DFT results

cinnabar HgTe, -2% (11-20) biaxial strain / DFT-PBEsol (remark: without LO-TO splitting) / highest zone-center phonon 168 cm⁻¹; vs measured: HgTe (zinc blende, F-43m): highest zone-centre phonon = 116 cm⁻¹ (film, 1.5 K, resonant Raman scattering)
trigonal TaWS3Se (P3m1) / DFT (LDA) / density of states within about 0.2 eV of the Fermi level 0.440 states/eV per atom
orthorhombic Mn2GeSe4 (Cmmm) / r²SCAN+rVV10 (remark: not the ground state) / density of states within about 0.2 eV of the Fermi level 0.226 states/eV per atom / largest spin moment on one atom 4.330 μB
famatinite In0.25Ga0.75As, under 1.5 GPa pressure / hybrid DFT (HSE06) / change in volume -2.082 %
trigonal MgCd2Se3 (P-3m1) / revM11 / calculated smallest direct gap 5.967 eV
orthorhombic TiNbGe (Ima2) / DFT-PBEsol / phonon-limited resistivity at 300 K 32.8 μΩ cm
tetragonal In2Al (P4/mmm) / DFT-PBEsol / lowest optical phonon at the zone centre (negative if imaginary) 35.93 cm⁻¹
trigonal NbSi5C6 (P3m1) / vdW-DF3-opt1 / formation energy -0.14 eV per atom
hexagonal Y2In (P6_3/mmc), uniaxial strain ∥ [1-100]: -1.2% / DFT (r2SCAN) (remark: without LO-TO splitting) / highest zone-center phonon 171 cm⁻¹
monoclinic Zr3S4Se2 (C2/m), in the Sn3S4Se2 lattice / HSE06+D3(BJ) / calculated smallest direct gap 1.397 eV
orthorhombic MgCd2Se2Te (Cmc2_1) / PET-OMat-S (machine-learned potential) / volume 30.8 Å³ per atom
ZnC2N2S2 (C2/m) / BEEF-vdW / formation energy -0.01 eV per atom
Fe3GaPb2 (P6/mmm) / LAK / magnetic moment 0.00 μB per atom
tetragonal Cu2SiO4 (I-42d), +1.6% (001) biaxial strain / WC / density of states within about 0.4 eV of the Fermi level 0.981 states/eV per atom / spin polarisation near the Fermi level -1.41 % / largest spin moment on one atom 0.019 μB
orthorhombic Mg2ZnSSe2 (Imm2) / hybrid DFT (HSE06) / calculated smallest direct gap 3.320 eV
monoclinic In2Sb2SeSTe4 (P2/m) / rev-vdW-DF2 / density of states within about 0.2 eV of the Fermi level 0.371 states/eV per atom
CeCuOSe (P4/nmm) / DFT (LDA) / density of states within about 0.2 eV of the Fermi level 1.716 states/eV per atom / spin polarisation near the Fermi level 93.46 % / largest spin moment on one atom 0.879 μB
MoFe2ScN (P4/mmm), on the lattice of MoFe2GaN / DFT-PBEsol / density of states within about 0.2 eV of the Fermi level 1.176 states/eV per atom / spin polarisation near the Fermi level -11.96 % / largest spin moment on one atom 0.176 μB
L12 TiCo3 (Pm-3m), -2.4% biaxial strain in the (111) plane / MEAM (force field) / lowest optical phonon at the zone centre (negative if imaginary) 172.7 cm⁻¹
hexagonal ordered YTe0.5S0.5 (P6_3/mmc) / LAK / density of states within about 0.2 eV of the Fermi level 0.282 states/eV per atom
Hg5AuCu2 (I4/mmm) / DFT (r2SCAN) / density 14.56 g/cm³ / mean distance to the nearest neighbour 2.976 Å / lattice constant a 6.043 Å / lattice constant c 8.288 Å / mean distance from Au to its 12 nearest neighbours 2.991 Å / mean distance from Hg to its 12 nearest neighbours 2.991 Å
IrCo2AlGa2 (I4mm) / DFT (r2SCAN) / magnetic moment 0.14 μB per atom
SrPdIn (C2/m) / vdW-DF-cx / density of states within about 0.2 eV of the Fermi level 0.580 states/eV per atom
InAlGe2 (P4/mmm) / r²SCAN-L / formation energy 0.26 eV per atom
rhombohedral Ba2La4SO7 (R3m), +4.5% (0001) biaxial strain / hybrid DFT (HSE06) / calculated smallest direct gap 4.550 eV / energy relative to the unstrained cell 38.86 meV/atom / mean in-plane stress, positive in tension 6.079 GPa
tetragonal AgIr7 (P4/mmm) / optPBE-vdW / density of states within about 0.2 eV of the Fermi level 0.962 states/eV per atom
Ti3Ru3GeSi2 (P-62m) / DFT (r2SCAN) / formation energy -0.79 eV per atom
HgZn3Se2Te2 (R3m) / PET-OMat-S (machine-learned potential) / volume 28.3 Å³ per atom
cubic ZrIrCoAl (F-43m) / DFT (r2SCAN) (remark: without LO-TO splitting) / highest zone-center phonon 284 cm⁻¹
trigonal NbTaSi2C4 (P3m1) / BEEF-vdW / density of states within about 0.2 eV of the Fermi level 0.390 states/eV per atom
Al5PAs3Sb (Imm2) / DFT-PBEsol / calculated band gap 1.00 eV
tetragonal Hf2TiC3 (I4/mmm) / PBEsol+DMFT / largest lasting moment of a d shell in the paramagnet 0.042 μB / largest instantaneous moment of a d shell 1.474 μB / mass enhancement of the quasiparticles 1.017